Zn2BeSe3 (P3m1, no. 156) (at p = 1 GPa) was studied in HSE06 (remark: without LO-TO splitting), where its ω_max(Γ) equals 535 1/cm. When Zn2BeSe3 (alloy, F-43m) at ambient pressure is measured, the highest zone-centre phonon is 466 cm⁻¹ (Raman backscattering).